We ran LDA on Zr3TiAs4 (P3m1) (remark: doubtful: it includes the strain energy of another functional's geometry) and found that its formation energy from the elements is -1.20 eV atom⁻¹. When the indium(III) phosphide (100) surface (P42/mnm) (d_slab = 7.2 Å) is calculated with PBEsol, the specific surface energy is 0.46 J/m². In the lab, InP (F-43m) shows a surface energy of 0.86 J/m² ((110) face, fracture surface energy). We ran LDA on the (10-10) surface of Zr-Ga compound Zr2Ga (P63/mmc) (d_slab = 12.5 Å) and found that its mean density of states in a window of roughly ±0.2 eV centred on EF is 1.213 states/eV per atom. When a V(Hf)^{0} center (site 2 of 3) in hafnium titanium nitride (Hf5TiN6) (P2/m) (relative to the pure elements, supercell of 24 atoms) is calculated with r2SCAN, the formation energy E_f is 1.62 eV. When a C(i)^{0} center in hafnium niobium nitride (HfNbN2) (P-6m2) (relative to the pure elements, supercell of 48 atoms) is calculated with r2SCAN, the formation energy E_f is 4.87 eV. We ran r2SCAN+D3(BJ) on a Ti(V) center in barium vanadium oxide (Ba2V2O5) (P4/mmm) (on 1 of 8 sublattice sites) (remark: doubtful: the cells may be in different spin or electronic states, so their differences needn't come from the stated change) and found that its net spin magnetic moment per cell is 13 μB. When the (100) surface of Na2SrCoO4 (I-4) (8.5 Å film) is calculated with r2SCAN+rVV10, the maximum local spin moment is 2.039 μB. We ran PBEsol on erbium zirconium oxide (Er2Zr2O7) (C2/m) and found that its net spin moment is 0.55 μ_B/atom. We ran r2SCAN on nickel antimonide (Ni3Sb) (Pm-3m) and found that its mean atomic volume is 12.6 Å³ per atom. Experiment gives Ni3Sb (Pmmn) a volume of 13.02 Å³/atom (diffraction). We ran r2SCAN on Nb8Rh (I4/mmm) and found that its lattice parameter along the a axis is 9.752 Å, its c lattice constant is 3.304 Å, its density is 8.942 g/cm^3, its mean nearest-neighbour distance is 2.809 Å and its minimum interatomic distance is 2.805 Å. When the (11-20) surface of platinum palladium silver boride (PtPdAgB) (R3m) (d_slab = 6.1 Å) is calculated with HSE06 (remark: doubtful: it includes the strain energy of another functional's geometry), the specific surface energy is 1.36 J/m². We ran LAK on SrSbO3 (C2/m) (remark: doubtful) and found that its orientationally averaged effective hole mass (harmonic average) is 0.862 m_e. We ran HSE06 on C substituting for B in Ti4BN2 (Cmcm) (1 in 6) and found that its mean density of states in a window of roughly ±0.4 eV centred on EF is 0.291 states/eV per atom. We ran DD-RSH-CAM on gallium orthoniobate (I-4) and found that its computed largest energy gap near the Fermi level is 9.313 eV and its computed energy of the lowest unoccupied state relative to the highest occupied state is 9.313 eV. We ran HSE06 on barium gold iron fluoride (BaAuFeF6) (C2) (remark: doubtful: two programs disagree under PBEsol) and found that its lattice parameter along the a axis is 5.926 Å, its unit-cell parameter b is 10.25 Å, its c lattice constant is 5.252 Å, its density is 5.247 g/cm^3, its mean nearest-neighbour distance is 2.073 Å and its average distance between Fe and its 6 nearest neighbours is 1.947 Å. When As substituting for N (next to 1 Ga, 2 Ge and 1 Zn) in Zn3Ga2Ge3N8 (P-4) (1 in 16) is calculated with PBEsol (remark: doubtful: the cell isn't fully relaxed), the substitution energy E_sub is 2.88 eV. We ran HSE06 on a neutral Se vacancy in a sheet of CaMgP2Se6 (30-atom cell) (remark: doubtful) and found that its electron affinity χ is 3.74 eV. We ran MS1 on the (001) surface of scheelite LuNbO4 (I41/a) (8.1 Å film) (remark: doubtful: it includes the strain energy of another functional's geometry) and found that its specific surface energy is 0.87 J/m². When a neutral V vacancy in TiV2 (Fd-3m) (24-atom cell) is calculated with PBEsol, the mean density of states in a window of roughly ±0.4 eV centred on EF is 1.566 states/eV per atom. When a V(Pd)^{0} center (site 4 of 5) in Mn-Pd-Ga compound MnPd14Ga (P4/mmm) (relative to the pure elements, supercell of 32 atoms) is calculated with PBEsol, the formation energy E_f is 1.24 eV. We ran HSE12 on a sheet of InGeTe (R-3m) (1 layer) and found that its ionization energy is 5.63 eV. We ran HSE06 on the (100) surface of InGa4P5 (I-4m2) (3.9 Å film) and found that its specific surface energy is 0.62 J/m². We ran PBEsol on a Sn(Pb) center (next to 5 S and 1 Se) in Pb3S2Se (P4/mmm) (on 1 of 12 sublattice sites) and found that its substitution energy E_sub is 0.20 eV. When the (101) surface of Mg-Sc-Au compound MgSc3Au2 (P4/mmm) (d_slab = 13.0 Å) is calculated with PBEsol, the mean density of states in a window of roughly ±0.2 eV centred on EF is 1.077 states/eV per atom.